First-principles data

HgMnF6 (R-3) by DSH → calculated maximum gap around the Fermi energy 5.983 eV, calculated HOMO-LUMO gap 5.983 eV, maximum site-projected spin moment 3.101 μB
CaBi<sub>2</sub>O<sub>6</sub> (calcium bismuth oxide) (#162), Y<sub>Ca</sub>, on 1 of 6 sublattice sites by hybrid DFT (HSE06) → calculated maximum gap around the Fermi energy 2.568 eV, calculated HOMO-LUMO gap 0.000 eV
MgZrTiO5 (Cm), neutral Ti vacancy (site 2 of 2), 48-atom cell by HSE12 → calculated maximum gap around the Fermi energy 3.038 eV, calculated HOMO-LUMO gap 3.038 eV, total magnetic moment per cell 2 μB, maximum site-projected spin moment 0.635 μB
CdHgZnTe3 (P3m1) by vdW-DF-cx → calculated maximum gap around the Fermi energy 0.218 eV, calculated HOMO-LUMO gap 0.218 eV
Ca<sub>2</sub>MoN<sub>3</sub> (calcium molybdenum nitride) (#2), C<sub>N</sub> (site 2 of 3), on 1 of 18 sublattice sites by DFT (r2SCAN) → calculated maximum gap around the Fermi energy 0.564 eV, calculated HOMO-LUMO gap 0.450 eV
stannite CZTSe by HSEsol (remark: doubtful) → calculated maximum gap around the Fermi energy 0.694 eV; vs experiment: Cu2ZnSnSe4 (I-4): band gap = 1.0 eV (direct)
scheelite-type calcium molybdate (#88) by v2-sregTM → calculated maximum gap around the Fermi energy 3.705 eV, calculated HOMO-LUMO gap 3.705 eV; vs experiment: band gap = 4.76 eV (single crystal, optical absorption edge)
GeBi<sub>2</sub>Te<sub>4</sub> (#166), P<sub>Bi</sub>, on 1 of 8 sublattice sites by HISS → calculated maximum gap around the Fermi energy 0.967 eV, calculated HOMO-LUMO gap 0.967 eV; vs experiment: undoped GeBi2Te4 (trigonal, R-3m): band gap = 0.19 eV
ordered GaP<sub>0.875</sub>As<sub>0.125</sub> (#156), Al<sub>Ga</sub> (site 6 of 8), on 1 of 24 sublattice sites by r2SCAN-L → calculated maximum gap around the Fermi energy 1.327 eV, calculated HOMO-LUMO gap 1.327 eV
SrBeAsH (P4/nmm) by HSE03 → calculated maximum gap around the Fermi energy 1.538 eV, calculated HOMO-LUMO gap 1.538 eV
Lu<sub>2</sub>TiO<sub>5</sub> (lutetium titanium oxide) (#11), Ti<sub>i</sub><sup>0</sup>, 32-site supercell by DFT (PBEsol) (remark: doubtful: it relaxed to a cell whose proportions differ from the given one's by over 8%) → calculated maximum gap around the Fermi energy 2.561 eV, calculated HOMO-LUMO gap 0.000 eV
In5GaP6 (P2), As substituting for P (next to 1 Ga and 3 In), 1 in 12 by hybrid DFT (HSE06) → calculated maximum gap around the Fermi energy 1.423 eV, calculated HOMO-LUMO gap 1.423 eV
Mg3InAlO6 (R3m), neutral O vacancy (site 6 of 6), 33-atom cell by TPSS → calculated maximum gap around the Fermi energy 1.433 eV, calculated HOMO-LUMO gap 1.433 eV
ordered Ga<sub>0.75</sub>Al<sub>0.25</sub>P (#24), Si<sub>P</sub> (next to 1 Al and 3 Ga), on 1 of 16 sublattice sites by mBEEF → calculated maximum gap around the Fermi energy 1.793 eV, calculated HOMO-LUMO gap 0.000 eV
HfTi<sub>2</sub>Pt<sub>4</sub>Sb<sub>4</sub> (hafnium titanium platinum antimonide) (#121) by DFT (PBEsol) → calculated maximum gap around the Fermi energy 0.826 eV, calculated HOMO-LUMO gap 0.826 eV
K<sub>3</sub>DyV<sub>2</sub>O<sub>8</sub> (potassium dysprosium vanadium oxide) (#164), P<sub>O</sub> (2-fold site), doped with 12.5% phosphorus by LDA+U+SOC (remark: not the ground state; doubtful) → calculated maximum gap around the Fermi energy 1.779 eV